2H-WTe₂ (P6₃/mmc, No. 194), biaxially strained by +2.4% in the (0001) plane / DFT (PBEsol) / calculated largest eigenvalue gap in the neighborhood of the Fermi level 0.632 eV / calculated occupied-unoccupied gap 0.632 eV [observed: WTe2 (1T' monolayer, Pmn21): band gap = 0.06 eV (monolayer, film, doped, ARPES)]
Ga₄C₃ (R3̄m, No. 166) / DFT (PBEsol) / formation energy from the elements 0.50 eV atom⁻¹
SiGe₂ (P3m1, No. 156) / r2SCAN meta-GGA / lattice parameter a 3.952 Å / lattice parameter c 19.36 Å
SnGeSb₂Te₂Se₃ (Cm, No. 8) / DFT (PBE) / formation energy from the elements -0.20 eV atom⁻¹
BaAl₂B₂O₇ (R32, No. 155) / r2SCAN meta-GGA / volume per atom 14.9 Å3/atom
NbMoS₄ (P6̄m2, No. 187) / WC (remark: doubtful: the average over energy may be far from the value at the Fermi level itself, and can even change the other way) / electronic density of states near the Fermi level (within about 0.4 eV) 0.369 states/eV per atom
α-GeSe (Pnma, No. 62) / DFT-LDA / volume per atom 21.5 Å3/atom [observed: volume = 22.57 Å³/atom (diffraction)]
ordered Ge₀.₂₅Si₀.₇₅ (R3, No. 146), bismuth-on-germanium substitution (site 2 of 3), 1 in every 6 substituted / DFT (PBEsol) (remark: doubtful) / lattice parameter c 19.27 Å
Y₂ScInN₄ (112̄0) surface (R3m, No. 160), 6.7 Å thick layer / DFT (PBEsol) / conduction band minimum below the vacuum level 2.51 eV
TaNbS4, sheet / optB88-vdW (remark: doubtful) / electronic density of states near the Fermi level (within about 0.4 eV) 0.643 states/eV per atom
Li₂VAlO₄ (Pmmn, No. 59), neutral lithium vacancy, 32-atom supercell / DFT (PBEsol) / mean outward displacement of first-shell atoms from the defect site 0.083 Å / largest displacement of a host atom 0.151 Å
SrCaHfRuO₆ (I4̄, No. 82) / DFT (PBEsol) / calculated energy gap 0.00 eV
Hf₄C₃N (Pm3̄m, No. 221) / SCAN / electronic density of states near the Fermi level (within about 0.4 eV) 0.161 states/eV per atom / energy of mixing ΔE_mix (reference states: HfN and HfC, both in space group Fm3̄m) -63.96 meV per atom
LiInAsCl (112̄0) surface (R3m, No. 160), 4.2 Å thick layer / DFT (PBEsol) / mean nearest-neighbor separation 2.415 Å / slab thickness d between the centres of the outermost atoms 3.096 Å / closest atom–atom distance 2.326 Å
PtNi₂ (001) surface (P2/m, No. 10), 6.3 Å thick layer / DFT (PBEsol) / γ_surf 1.80 J m⁻²
Zn₂SiGeP₄ (I4̄, No. 82) / DFT (PBE) / Γ-point frequency of the computational cell's topmost phonon branch 454.4 1/cm / energy of mixing ΔE_mix (reference states: ZnGeP₂ and ZnSiP₂, both in space group I4̄2d) 0.405 meV per atom / mh* (harmonic average over directions) 0.273 m_e / G_VRH 51.19 GPa / E_VRH 126.3 GPa / Hill-averaged Poisson ratio 0.234
Na₄MgTe₂Cl₂ (I4/mmm, No. 139) / PET-OMat-S+D3(BJ) (machine-learned potential) / formation energy from the elements -1.31 eV atom⁻¹
2H-TaS2 (P63/mmc), sheet, 3 layers / DFT-LDA / cleavage energy 0.40 J m⁻²
Ge3Si2C (Imm2) / revPBE (remark: doubtful: it includes the strain energy of another functional's geometry) / formation energy from the elements 0.24 eV atom⁻¹
Nb3B2 (P4/mbm), O substituting for B, 1 in 12 / r2SCAN meta-GGA / energy of substitution -0.37 eV
Mg5ZnO6 (C2/m), N substituting for O (next to 5 Mg and 1 Zn), 1 in 12 / DFT (PBEsol) (remark: doubtful: it includes the strain energy of another functional's geometry) / energy of substitution 5.38 eV
In₂GeSiO₇ (Cm, No. 8), neutral indium vacancy, 33-atom supercell / DFT (PBEsol) / mean outward displacement of first-shell atoms from the defect site 0.322 Å / largest displacement of a host atom 0.656 Å
1T-SnSe2 (P-3m1), sheet, 4 layers / PBE+D3 / cleavage energy 0.32 J m⁻²
InGa3As4 (Cm), (010) surface, 8.3 Å film / DFT (PBE) / calculated energy gap 1.21 eV [observed: In0.25Ga0.75As (alloy, F-43m): band gap = 1.18 eV (film, strained on GaAs, optical measurement)]